Computed values

Ti2.5Sc2.5Ge4 (Pnma, No. 62), random solid solution by r²SCAN -> atomic volume 18 Å³/atom
Li4TaNb3O12 (R3) by r²SCAN -> atomic volume 11 Å³/atom
CoRhMnGe (Fm-3m, No. 225), random solid solution by r²SCAN -> atomic volume 13 Å³/atom
brannerite-type V2ZnO6 (C2/m, No. 12) by r²SCAN -> atomic volume 11 Å³/atom; vs expt.: V2ZnO6 (C2): volume 11.07 Å³/atom (diffraction)
Rb2AgAlAs2 (Ibam) by r²SCAN+rVV10 -> atomic volume 27 Å³/atom
TiIr2.25Zn0.75 (Pm-3m), random alloy by r²SCAN -> atomic volume 14 Å³/atom
Zn3CdSe4 (P-43m, No. 215) by r²SCAN -> atomic volume 24 Å³/atom
Ni5O6 (C2/m, No. 12) by r²SCAN+U -> atomic volume 10 Å³/atom
PdBa4As (P2/m, No. 10) by r²SCAN+rVV10 -> atomic volume 49 Å³/atom
Cu3TmBa2O6 (P4/mmm, No. 123) by r²SCAN -> atomic volume 14 Å³/atom
Bi2Rh3Se2 (C2/m, No. 12) by r²SCAN -> atomic volume 21 Å³/atom
HfTa2Te6 (C2/m) by r²SCAN+rVV10 -> atomic volume 28 Å³/atom
(ScxIn1−x)2Ge2O7 (x = 0.75) (C2/m, No. 12), random solid solution by r²SCAN -> atomic volume 13 Å³/atom
Cu2BaO2 (I4_1/amd, No. 141) by r²SCAN -> atomic volume 16 Å³/atom; vs expt.: volume 16.48 Å³/atom (diffraction)
Cu2Hg0.75Fe0.25GeS4 (I-42m, No. 121), random solid solution by r²SCAN -> atomic volume 20 Å³/atom
Pa(PO4)F2 (Pmmn) by r²SCAN+rVV10 -> atomic volume 17 Å³/atom
InBi3Se6 (R3m, No. 160) by r²SCAN+rVV10 -> atomic volume 28 Å³/atom
TixHf1−xO2 (x = 0.875) (Pbca, No. 61), random solid solution by r²SCAN -> atomic volume 11 Å³/atom
CeNiSi2 (Cmcm) by r²SCAN -> atomic volume 17 Å³/atom
MgGeP2 (I-42d, No. 122) by r²SCAN -> atomic volume 22 Å³/atom
Nb5Se2Te2 (I4/m, No. 87), random solid solution by r²SCAN -> atomic volume 21 Å³/atom
GaBiF6 (R-3, No. 148) by r²SCAN -> atomic volume 15 Å³/atom
LaTi0.375Y0.625O3 (Pnma), random alloy by r²SCAN+U -> atomic volume 14 Å³/atom
(LuxGd1−x)2O3 (x = 0.25) (Ia-3, No. 206), random solid solution by r²SCAN -> atomic volume 15 Å³/atom
Ni4Ta5P4 (I4/m, No. 87) by r²SCAN -> atomic volume 13 Å³/atom
Fe3B0.75C0.25 (Pnma, No. 62), random solid solution by r²SCAN -> atomic volume 10 Å³/atom
VCu3O4 (I-42m, No. 121) by r²SCAN -> atomic volume 11 Å³/atom
CdHgTe2 (P-4m2, No. 115) by r²SCAN+rVV10 -> atomic volume 35 Å³/atom
Zr2N (P42/mnm) by r²SCAN -> atomic volume 16 Å³/atom
Y4.5In1.5WO12 (R-3), random alloy by r²SCAN -> atomic volume 13 Å³/atom
NixMn1−xO (x = 0.75) (Fm-3m, No. 225), random solid solution by r²SCAN+U -> atomic volume 10 Å³/atom
Ni0.75Ag2.25Pt (Pm-3m, No. 221), random solid solution by r²SCAN -> atomic volume 16 Å³/atom